Simulation summary

* Li2AgRhBr6 (R3, no. 146): r2SCAN in-plane (ab) hole effective mass 5.7 m_e, mh* along c 9.6 m_e
* C4HClN2S2 (P21/c, no. 14): r2SCAN+rVV10 cell volume per atom 15.9 Å³ per atom [measured: volume = 16.40 Å³/atom (100 K, diffraction)]
* Hf3Fe2Ir (P4/mmm): r2SCAN R at λ = 450 nm 47 %, R at λ = 550 nm 49 %, R at λ = 633 nm 49 %, R at λ = 650 nm 50 %
* Gd2V2O7 (C2, no. 5): r2SCAN+U average vanadium spin moment with its induced spin polarisation included 1 μ_B
* Cs2PdPt3O6 (R-3m): r2SCAN shifted to the HSE06 gap ordinary refractive index at 589 nm 1.71, real part of the refractive index for E ∥ c at 589 nm 2.05
* MnAuZn (P-62m, no. 189): r2SCAN volume dependence of the magnetic moment, ∂ln m/∂ln V 0.30, bulk modulus (K) 109 GPa
* HfZr5Ru4 (P4/mmm), 99Ru Mössbauer spectrum: r2SCAN mean IS (vs. metallic Ru) -0.05 mm/s
* Hf3CrAl3Ge2 (P-62m, no. 189): r2SCAN second-order elastic constant C11 204 GPa, second-order elastic constant C12 77.2 GPa, second-order elastic constant C13 103 GPa, second-order elastic constant C33 211 GPa, second-order elastic constant C44 94.6 GPa
* Ta2Nb3Ru3 (R3m, no. 160): r2SCAN L* value 83, redness (a*) -1, CIELAB b* 1, C*ab 2
* ZnV2O(PO4)2 (Pnma, no. 62): r2SCAN+U mean Bader atomic volume of zinc 10.5 Å^3, mean Bader atomic volume of vanadium 8.1 Å^3, mean Bader atomic volume of phosphorus 2.8 Å^3, mean Bader atomic volume of oxygen 14.1 Å^3
* Sr8Ga2Sn (C2/m, no. 12): r2SCAN DOS(EF) (with SOC) 0.39 per eV per atom
* C12H12CoN10O10S2 (P-1, no. 2): r2SCAN+rVV10 pressure coefficient of the band gap dE_g/dP -21.5 meV/GPa, calculated volumetric deformation potential of the energy gap 0.34 eV, calculated aV (lowest direct gap) 0.38 eV, volume dependence of the magnetic moment, ∂ln m/∂ln V 0.02, bulk modulus (K) 15.9 GPa